formula & space group & system & method & remark & calculated bandgap energy [eV] & expt. \\
\hline
tetragonal MnAlSi & I4/mmm, #139 & - & HSE06 & - & 0.0 & - \\
rhombohedral Bi$_{2}$Te$_{3}$ & - & - & HSE06 & - & 1.1 & band gap 0.15 eV (rhombohedral tetradymite, spectroscopy) \\
trigonal Mg$_{2}$Al$_{2}$Se$_{4}$S & P-3m1, #164 & - & DD-RSH-CAM with spin-orbit coupling & - & 2.9 & - \\
alpha-Mg$_{2}$GeO$_{4}$ & - & - & HSE06 & - & 5.5 & Mg2GeO4 (spinel, Fd-3m): optical gap 5.1 eV (film, spectroscopic ellipsometry) \\
trigonal In$_{2}$Se$_{3}$ & P-3m1, #164 & - & DD-r²SCANH with spin-orbit coupling & - & 0.8 & In2Se3 (α): band gap 1.2 eV \\
orthorhombic Ti$_{6}$MnRu$_{5}$ & Immm, #71 & - & r2SCAN & - & 0.0 & - \\
α-LaB$_{3}$O$_{6}$ & - & - & DD-RSH-CAM with spin-orbit coupling & - & 9.6 & - \\
monoclinic ordered Rb$_{0.5}$Li$_{1.5}$Se & C2/m, #12 & - & HSE06 & - & 3.6 & - \\
tetragonal LaPtGe & I4$_{1}$md, #109 & - & r2SCAN & - & 0.0 & band gap 0 eV (a metal, no gap) \\
wurtzite CdSe & - & - & HSE06 & - & 1.5 & band gap 1.74 eV (α, 298 K) \\
orthorhombic RuGa$_{2}$ & Fddd, #70 & - & evGW0 & - & 0.7 & optical gap 0.85 eV (298 K) \\
rhombohedral CuMnCl$_{3}$ & R-3, #148 & - & r²SCAN+U+rVV10 & - & 2.8 & - \\
tetragonal CuBe$_{2}$GaS$_{4}$ & I-4, #82 & - & HSE06 & - & 3.4 & - \\
cubic ordered HgTe$_{0.75}$S$_{0.25}$ & P-43m, #215 & - & HSE06 & - & 0.0 & - \\
monoclinic YZrO$_{3}$ & C2, #5 & - & HSE06 & - & 1.2 & - \\
monoclinic LaAl$_{3}$O$_{6}$ & C2/c, #15 & - & HSE06 & - & 5.7 & - \\
ScAl(BO3)2 & R-3 & - & HSE06 & - & 6.5 & - \\
YPd3Al2 & P63/mmc & - & r²SCAN+rVV10 & - & 0.0 & - \\
Sm2CoC & Immm & - & r2SCAN & 4f levels left out & 0.0 & - \\
monoclinic Ag$_{8}$Cd$_{3}$Ge$_{4}$WTe$_{12}$Se$_{4}$ & Cm, #8 & - & HSE06 & - & 0.0 & - \\
monoclinic OsSbS & P2$_{1}$/c, #14 & - & HSE06 & - & 2.0 & band gap 1.2 eV (powder, 300 K, handbook value) \\
cubic ordered Mg$_{0.75}$Zn$_{0.25}$Se & P-43m, #215 & start: r²SCAN & GW (G0W0@r²SCAN) & - & 4.0 & - \\
tetragonal SrInAlSe$_{4}$ & P4/nbm, #125 & - & HSE06 & - & 2.5 & - \\
orthorhombic Sr$_{2}$CeO$_{4}$ & Pbam, #55 & - & HSE06 & - & 4.2 & - \\
BiSbTe & Pnma & - & HSE06 & - & 0.1 & - \\
orthorhombic ordered In$_{0.5}$Al$_{0.5}$N & Pmc2$_{1}$, #26 & - & r2SCAN & - & 1.8 & In0.5Al0.5N (alloy, wurtzite, P63mc): optical gap 2.56 eV (film, sputtered on sapphire, degenerate n-type 10^20-10^21 cm-3, Burstein-Moss shifted) \\
La3AgSnSe7 & P63 & - & HSE06 & - & 2.2 & - \\
tetradymite-type Sb$_{2}$Te$_{2}$Se & - & start: HSE06 & GW (G0W0@HSE06) & - & 0.4 & band gap 0.34 eV (296 K, optical transmission) \\
SrBe(PO4)F & Cc & - & HSE06 & - & 8.0 & - \\
orthorhombic LiGe$_{2}$Te$_{3}$ & Pnma, #62 & - & HSE06 & - & 0.0 & - \\
Be15NiO16 & P1 & - & HSE06 & - & 4.5 & - \\
half-Heusler ZrNiSn & F-43m & - & HSE06 & - & 0.6 & band gap 0.46 eV (activation of high-temperature resistivity) \\